- CeC2, (110) film, ~10 Å thick: HSE06 computed band gap 0.0 eV
- Nb3AgHg [Fmm2]: BEEF-vdW computed band gap 0.0 eV
- Pb4Zn3SnSe4Te4 [C2/m, no. 12]: HSE06 computed band gap 0.0 eV
- AuCu2Zn [I4/mmm]: PBEsol computed band gap 0.0 eV
- Mn2AsSb [P-6m2, no. 187]: HSE06 computed band gap 0.0 eV
- anti-PbCl2-type Rb2Te, (001) surface, 10.9 Å thin film: HSE06 computed band gap 2.3 eV; vs expt.: bulk Rb2Te (phase not stated): band gap = 3.3 eV
- In2TeS4 [I4/m], (100) surface, 10.9 Å film: WC computed band gap 1.3 eV
- RbIO3 [Pmn21], (100) surface, 12.6 Å film: r2SCAN computed band gap 3.6 eV; vs expt.: bulk RbIO3 (R3m): optical gap = 4.0 eV (at an unstated temperature)
- Y2AuSi2 [P4/mbm], (100) surface, 13.6 Å film: sX-LDA computed band gap 0.0 eV
- CaMgAu5 [I-4m2]: HSE06 computed band gap 0.0 eV
- Ba2MgAu [R3m, no. 160], (11-20) surface, 4.7 Å thin film: HISS computed band gap 0.0 eV
- Zr2Pt3Se10 [C2/m, no. 12], sheet, 2-layer: rVV10 computed band gap 0.4 eV
- Lu2Zr2O7 [C2/m, no. 12], (110) surface, 10.9 Å thin film: HSE06 computed band gap 5.0 eV
- CoCl3 [C2/m], sheet, 3 layers: HISS computed band gap 4.0 eV
- ScAl4N5 [Imm2, no. 44]: LAK computed band gap 3.6 eV; vs expt.: Sc0.20Al0.80N (wurtzite, P63mc): band gap = 5.4 eV (film, optical absorption)
- Co3NiCu2 [Pm, no. 6]: PBEsol+DMFT computed band gap 0.0 eV
- Ti3CuZn2CdSi2 [Amm2]: PBEsol computed band gap 0.0 eV
- Sr3MnNi2O9 [P-3m1, no. 164]: PBEsol computed band gap 0.0 eV
- Ga5NP3As [R3m, no. 160]: HISS computed band gap 0.0 eV
- Sr2Cu2CoO2Se2 [I4/mmm], (100) surface, 3.9 Å film: HSE06 computed band gap 0.0 eV
- Sc3Ga [Pm-3m, no. 221]: HSE12s computed band gap 0.0 eV
- InSn2Te3 [P-3m1]: MS1 computed band gap 0.0 eV
- SrCaAuAg [F-43m, no. 216], (110) surface, 5.2 Å thin film: HISS computed band gap 0.0 eV
- Hf2ZrNi [P4/mmm], (110) surface, 4.5 Å film: LDA computed band gap 0.0 eV